Computed values

La2Au4GaSi3 [P-4m2], neutral Au vacancy (site 3 of 3), 30-atom cell, from the pure elements by HSE06 (remark: doubtful: it includes the strain energy of another functional's geometry) => ΔE_f 1.76 eV
(100) PbO2 surface [Pnma], 4.1 Å film by PBEsol => surface energy per unit area 0.53 J m-2
In2Al5As6Sb [Cm], neutral Al vacancy (V_Al) (site 2 of 5), 42-atom cell, from the pure elements by PBEsol (remark: doubtful) => ΔE_f 3.61 eV
Mo3GaB3 [Imm2] by HSE06 (remark: doubtful: it includes the strain energy of another functional's geometry) => mixing enthalpy with respect to Immm Mo3B4 and Immm Mo3Ga4 17.66 meV/atom
Ca3CrN3 [Cmcm] by r2SCAN => average volume per atom 15.4 A^3/atom [experiment: volume = 15.72 Å³/atom (diffraction)]
skippenite (Bi2Se2Te) by vdW-DF3-opt1 => calculated largest spacing between adjacent energy levels near the Fermi level 0.690 eV, calculated electronic gap between occupied and empty levels 0.690 eV [experiment: Bi2Se2Te (alloy, R-3m): band gap = 0.25 eV (ARPES at 10-80 K)]
Ta7NbN4 [P3m1], B replacing N (B_N) (site 4 of 4), 1 in 16 by PBEsol => density of states within about 0.4 eV of the Fermi energy 0.390 states/eV per atom
Dy2O2S [P-3m1] by MACE-MPA-0 (machine-learned potential) => average volume per atom 16.6 A^3/atom
post-perovskite CaIrO3 by PBEsol => magnetic moment per atom 0.08 μB/atom [experiment: saturation moment per atom = 0.008 μB (polycrystal, 5 K, SQUID magnetometry)]
ZrAgAl [P6_3/mmc] by PBEsol => K_0 117 GPa
RbKBrI [P4/mmm] by r2SCAN => calculated minimum direct band gap 4.673 eV
(0001) In2Te3 surface [R-3c], 6.7 Å film by TASK => VBM depth below vacuum 5.39 eV
SrAg2AlSe4 [I222], (001) surface, 3.9 Å film by SG4 => vacuum work function 5.32 eV
CaCu8As4 [I4/m], neutral As on the Cu site (As_Cu) (9-fold site), 26-atom cell by r2SCAN => density of states within about 0.4 eV of the Fermi energy 0.261 states/eV per atom
LaYZnAl [F-43m], neutral La vacancy (V_La), 32-atom cell, from the pure elements by HSE06 (remark: doubtful: it includes the strain energy of another functional's geometry) => ΔE_f 2.32 eV
Zr4FeNi [I422], Co replacing Fe (Co_Fe), 1 in 4 by PET-OMat-S (machine-learned potential) => energy of substitution -0.35 eV
La3Pd3Ge, (010)-cut slab, about 9 Å thick (on the ordered crystal's own axes), with Sc for the outermost La by PBEsol => average nearest-neighbour interatomic distance 2.714 Å, vertical height h between the lowest and highest atoms 6.629 Å, shortest interatomic distance between a substituted site and the remainder of the film 2.787 Å
AuPS2 [Pm] by rev-vdW-DF2 => CBM effective mass 0.35 m_0
Ca6GeO8 [Fm-3m], neutral interstitial O (O_i), 30-atom cell by B3PW91 => calculated largest spacing between adjacent energy levels near the Fermi level 4.790 eV, calculated electronic gap between occupied and empty levels 4.790 eV
PtNi3 [Cmmm] by r2SCAN => density of states within about 0.4 eV of the Fermi energy 1.129 states/eV per atom, spin polarization P close to the Fermi level -73.41 %, max. atomic spin moment m_s 0.875 μ_B
CaP [P-62m] by HSE06 => calculated largest spacing between adjacent energy levels near the Fermi level 1.023 eV, calculated electronic gap between occupied and empty levels 1.023 eV
BaSr2IrO6 [C2/m] by LDA => density of states within about 0.4 eV of the Fermi energy 0.526 states/eV per atom, spin polarization P close to the Fermi level 9.58 %, max. atomic spin moment m_s 0.984 μ_B
Hf2Au3Cu [P4mm], (110) surface, 4.9 Å film by optB88-vdW => vacuum work function 4.69 eV
As2Te3, sheet by PBEsol => VBM depth below vacuum 4.88 eV
Ta4NbMo3 [Pmmm], neutral O at an interstitial site (O_i), 32-atom cell by r2SCAN => density of states within about 0.4 eV of the Fermi energy 0.757 states/eV per atom
Mg3BN3 [P4/mmm], Ge replacing B (Ge_B), 1 in 8 by PBEsol (remark: doubtful) => net spin magnetization integrated over the cell 1 μ_B
BaGe2 [Pnma], Bi replacing Ge (Bi_Ge) (site 1 of 3), 1 in 32 by HSE06 => calculated largest spacing between adjacent energy levels near the Fermi level 0.904 eV, calculated electronic gap between occupied and empty levels 0.000 eV [experiment: undoped BaGe2 (orthorhombic, Pnma): band gap = 1.0 eV]
ScRh6As4 [P-6m2], Si replacing As (Si_As) (9-fold site), 1 in 12 by r2SCAN => length of lattice vector a 7.187 Å, lattice constant c 3.715 Å, mean dopant–neighbour distance over the 9 closest atoms 2.487 Å, volume change per atom -0.742 %
SrTcO3 [Imma], neutral Sr vacancy (V_Sr), 30-atom cell by HSE06 => density of states within about 0.4 eV of the Fermi energy 0.493 states/eV per atom
LiCd2GaTe4 [I-42m] by PBEsol+D3(BJ) => formation enthalpy -0.37 eV atom⁻¹
Nb2WCrC2 [P4mm], (110) surface, 11.1 Å film by HLE17 => density of states within about 0.2 eV of the Fermi energy 0.694 states/eV per atom
KAuTe2 [P4/mbm] by r2SCAN => formation enthalpy -0.62 eV atom⁻¹